Calculations on ordered Sn<sub>0.5</sub>Ge<sub>0.5</sub>O<sub>2</sub> (100) (Cmmm) (film 13.1 angstroms in thickness) with PBE yield an E<sub>vac</sub> − E<sub>CBM</sub> of 7.25 eV.

Calculations on a two-dimensional crystal of ordered Sn<sub>0.5</sub>Ge<sub>0.5</sub>Se (P2<sub>1</sub>/m) (1 ML) with PBE0@PBE yield an E<sub>vac</sub> − E<sub>CBM</sub> of 3.50 eV.

Calculations on AgBiS (010) (Pnma) (film 4.4 angstroms in thickness) with PBE yield an E<sub>vac</sub> − E<sub>CBM</sub> of 4.56 eV.

Experiment gives ZrO2 (phase not stated) an electron affinity of 2.5 eV. Calculations on m-ZrO<sub>2</sub> (010) (film 5.2 angstroms in thickness) with PBE yield an E<sub>vac</sub> − E<sub>CBM</sub> of 1.71 eV.

Calculations on a sheet of SnPtS2Se2 (P2/m) (3 layers) with LDA yield an E<sub>vac</sub> − E<sub>CBM</sub> of 5.06 eV.

Calculations on the (100) surface of Ge2Si (C2/m) (5.9 Å film, hydrogen-capped) with HSE06@PBE yield an E<sub>vac</sub> − E<sub>CBM</sub> of 2.77 eV.

When SiO2 (amorphous) is measured, the electron affinity is 0.9 eV (298 K). With PBEsol, we obtain for the (001) surface of α-cristobalite SiO2 (P41212) (8.8 Å film) an E<sub>vac</sub> − E<sub>CBM</sub> of 4.42 eV.

With PBE+D3(BJ), we obtain for a sheet of HfTiS4 (P2/m) (2 layers) an E<sub>vac</sub> − E<sub>CBM</sub> of 5.71 eV.

With PBE, we obtain for a (100) slab of ordered Hf<sub>0.5</sub>Ti<sub>0.5</sub>O<sub>2</sub> (about 8 Å thick, with sulfur in place of the outermost oxygen) an E<sub>vac</sub> − E<sub>CBM</sub> of 4.43 eV.

With r2SCAN, we obtain for CsKO (110) (F-43m) (film 11.7 angstroms in thickness) an E<sub>vac</sub> − E<sub>CBM</sub> of 0.77 eV.

Calculations on InGaAsBi (11-20) (R3m) (film 13.2 angstroms in thickness) with PBEsol yield an E<sub>vac</sub> − E<sub>CBM</sub> of 4.11 eV.

Calculations on the (010) surface of Ge2Sb2Te5 (Cm) (6.0 Å film) with LDA yield an E<sub>vac</sub> − E<sub>CBM</sub> of 4.09 eV.

Measurements on AlN (wurtzite, P63mc) find an electron affinity of 1.9 eV (298 K). With PBE+D3(BJ), we obtain for zinc-blende AlN (110) (film 7.8 angstroms in thickness) an E<sub>vac</sub> − E<sub>CBM</sub> of 3.22 eV.

Calculations on the (11-20) surface of AlYO3 (P3m1) (9.9 Å film) with LDA yield an E<sub>vac</sub> − E<sub>CBM</sub> of 2.21 eV.

With PBEsol, we obtain for a (11-20) film of Hg2Zn3S5 (about 8 Å thick (on the ordered crystal's own axes)) an E<sub>vac</sub> − E<sub>CBM</sub> of 4.39 eV.

Calculations on ZnSiP<sub>2</sub> (11-20) (P3m1) (film 7.5 angstroms in thickness) with PBE yield an E<sub>vac</sub> − E<sub>CBM</sub> of 4.65 eV.

With HSE06, we obtain for a sheet of BN an E<sub>vac</sub> − E<sub>CBM</sub> of 0.94 eV.

Experiment gives InSe (layered, R3m) an electron affinity of 4.45 eV (few layers). Calculations on a sheet of InSe (R3m) (3 layers) with PBEsol+D3(BJ) yield an E<sub>vac</sub> − E<sub>CBM</sub> of 4.76 eV.

Experimentally, the (110) surface of GaSb (F-43m) has an electron affinity of 4.06 eV (single crystal, (110) face, photoelectric threshold minus gap). With HSE06@PBE, we obtain for the (110) surface of zinc-blende GaSb (F-43m) (4.3 Å film) an E<sub>vac</sub> − E<sub>CBM</sub> of 3.63 eV.

With r²SCAN+rVV10, we obtain for a (010) slab of V<sub>2</sub>O<sub>5</sub> (roughly 12 angstroms thick) an E<sub>vac</sub> − E<sub>CBM</sub> of 5.45 eV.

With RPBE, we obtain for orthorhombic ZnSiN<sub>2</sub> (100) (Pna2<sub>1</sub>) (film 7.9 angstroms in thickness) an E<sub>vac</sub> − E<sub>CBM</sub> of 3.43 eV.

With PBE+D3(BJ), we obtain for AlPO<sub>4</sub> (001) (P2<sub>1</sub>) (film 9.0 angstroms in thickness) an E<sub>vac</sub> − E<sub>CBM</sub> of 4.03 eV.

With PBEsol, we obtain for Ba<sub>2</sub>Sn (010) (Pnma) (film 5.5 angstroms in thickness) an E<sub>vac</sub> − E<sub>CBM</sub> of 2.08 eV.

With RPBE, we obtain for Na<sub>2</sub>S (001) (Pnma) (film 8.3 angstroms in thickness) an E<sub>vac</sub> − E<sub>CBM</sub> of 1.77 eV.